DD-RSH-CAM with r2SCAN's spin-orbit coupling run on Tl3Sb2Cl9 [Pnma, orthorhombic] finished: computed energy band gap = 3.86 eV
HSE06 run on Rb2Sn(OH)6 (rubidium hexahydroxostannate) [R-3, rhombohedral] finished: computed energy band gap = 5.70 eV
r2SCAN+rVV10 run on DySCl [P2_1/c, monoclinic] (remark: 4f levels left out) finished: computed energy band gap = 3.03 eV
HSE06+D3 run on Al2BiAs [I-42d] finished: computed energy band gap = 1.49 eV
HSE06 with spin-orbit coupling run on TiTeSe [P3m1, trigonal] finished: computed energy band gap = 0.00 eV
HSEsol run on chalcopyrite-type zinc germanium phosphide finished: computed energy band gap = 1.80 eV [observed: band gap 2.05 eV (experimental pseudodirect gap quoted from Landolt-Börnstein)]
r2SCANh run on Li16Tl15Zn16PdS32 [P1] finished: computed energy band gap = 1.87 eV
HSE06 run on Ba2Sb2O7 [Imma, orthorhombic] finished: computed energy band gap = 2.86 eV
r2SCANh run on Mg7Hg8RhO16 [C2/m, monoclinic] finished: computed energy band gap = 0.00 eV
HSE06 run on ZrTaO4 [P2_1/c, monoclinic] finished: computed energy band gap = 1.38 eV
HSE06 run on V5InC2 [Immm] finished: computed energy band gap = 0.00 eV
r2SCAN run on Li2CuZn2 [R-3m, rhombohedral] finished: computed energy band gap = 0.00 eV
HSE06 run on MgBeTe2 [I-42d, tetragonal] finished: computed energy band gap = 2.87 eV
DD-RSH-CAM with spin-orbit coupling run on CuCdGaS3 [I-42d, tetragonal] finished: computed energy band gap = 2.51 eV
DD-RSH-CAM with spin-orbit coupling run on Ba2WO3F4 [Cc] finished: computed energy band gap = 7.31 eV
HSE06 run on AuSeO3 [P-1, triclinic] finished: computed energy band gap = 2.28 eV
r2SCANh run on Mg24ScAl15N32 [P1, triclinic] finished: computed energy band gap = 4.10 eV
HSE06 with spin-orbit coupling run on BiAsTe3 [P21/m] finished: computed energy band gap = 0.39 eV
HSEsol run on BaGe2O5 (barium digermanate) [Cmce, orthorhombic] finished: computed energy band gap = 4.09 eV
DD-r2SCANH with spin-orbit coupling run on AgGaTe2 (silver gallium telluride) [I-42d, tetragonal] finished: computed energy band gap = 1.09 eV [observed: band gap 1.31 eV (chalcopyrite, 300 K, direct)]
DD-r2SCANH with spin-orbit coupling run on K2Ag2GeSe4 [Fddd, orthorhombic] finished: computed energy band gap = 2.53 eV [observed: K2Ag2GeSe4 (orthorhombic): band gap 2.0 eV]
r2SCAN+rVV10 run on Mg2Hg3S5 [I-4m2] finished: computed energy band gap = 1.04 eV
HSE06 run on ZB gallium arsenide finished: computed energy band gap = 1.19 eV [observed: band gap 1.42 eV (300 K)]
r2SCAN run on Hf5MoSi4 [P4/m, tetragonal] finished: computed energy band gap = 0.00 eV